Calculated properties

GaGeO$_2$ in #166 by DFT (r2SCAN) => magnetization M 0.00 μ_B/atom
ZnCN$_2$ in #122 by Boltzmann equation in r2SCAN => relative coherence contribution to the lattice thermal conductivity at 300 K (BTE, r2SCAN) 7.37 %, κ$_L$ anisotropy (max/min) at 300 K from the r²SCAN phonon BTE 1.20, lowest directional κ$_L$ at 300 K (r2SCAN, phonon BTE) 5.95 W m-1 K-1, mean phonon Γ/ω at 300 K (r2SCAN BTE) 2.37 %, orientationally averaged κ$_{lat}$ at 300 K from r2SCAN 6.3 W m-1 K-1
rhombohedral YOF by DD-RSH-CAM with spin-orbit coupling => calculated band gap 8.53 eV; vs observed: band gap = 7.2 eV (powder)
BiCu3Co4O12 in Im-3 by Boltzmann equation in r2SCAN+U+rVV10 (remark: without scattering by spins) => lowest directional κ$_L$ at 300 K (vdW-corrected r²SCAN+U) 8.49 W m-1 K-1, lattice thermal conductivity anisotropy κ$_{max}$/κ$_{min}$ at 300 K (r2SCAN+U, BTE) 1.00, average lattice thermal conductivity at 300 K from the Boltzmann transport equation with r2SCAN+U 8.49 W m-1 K-1
Ca$_2$Si in #225, (111) slab by DFT (r2SCAN) => E$_{surf}$ 0.55 J/m^2
Pd$_5$Al$_6$ in #71 by DFT (r2SCAN) => ΔE$_f$ -0.83 eV per atom
Sr$_2$YTaO$_6$ in #87 by hybrid DFT (HSE06) => calculated band gap 5.47 eV; vs observed: Sr2YTaO6 (P21/c): optical gap = 4.7 eV (at room temperature, from the onset of optical absorption)
InSnTe in #166 by r2SCAN+rVV10 => cell volume per atom 35.8 A^3/atom
SrIr4B4 in P42/n by DFT (r2SCAN) => magnetization M 0.00 μ_B/atom
Sr$_2$ZnAsN in #11 by Boltzmann equation in r2SCAN+rVV10 => wave-like tunneling fraction of the lattice thermal conductivity at 300 K from r2SCAN with van der Waals corrections 2.87 %, κ$_L$ anisotropy (max/min) at 300 K from the r²SCAN phonon BTE 2.05, lowest directional κ$_L$ at 300 K (r2SCAN, phonon BTE) 2.78 W m-1 K-1, average frequency-normalised phonon broadening at 300 K from r2SCAN including dispersion interactions 1.5 %, orientation-averaged phonon thermal conductivity at 300 K from r²SCAN Boltzmann transport calculations 4.12 W m-1 K-1
HfZr$_4$N$_5$ in #87 by the Boltzmann equation for a metal (on r2SCAN's electron-phonon coupling, with PBEsol's spin-orbit correction) => electron MFP at 300 K (r²SCAN, incl. SOC correction if any) 4.6 nm, ρ$_{ph}$(300 K) from r2SCAN with any SOC correction 17.38 μΩ cm, line resistivity at 8 nm linewidth and 300 K (square cross-section, r2SCAN with any spin-orbit coupling correction) 21.7 μΩ cm, r2SCAN Drude scattering time τ of electrons at 300 K, including any SOC correction 4.5 fs, resistivity anisotropy ρ$_{max}$/ρ$_{min}$ 1.19, lowest principal resistivity ρ$_{min}$ at 300 K (phonon scattering only) 15.52 μΩ cm
Pt$_6$AuSb in #225 by DFT-PBEsol => line resistivity at 8 nm linewidth and 300 K (square cross-section) 41.6 μΩ cm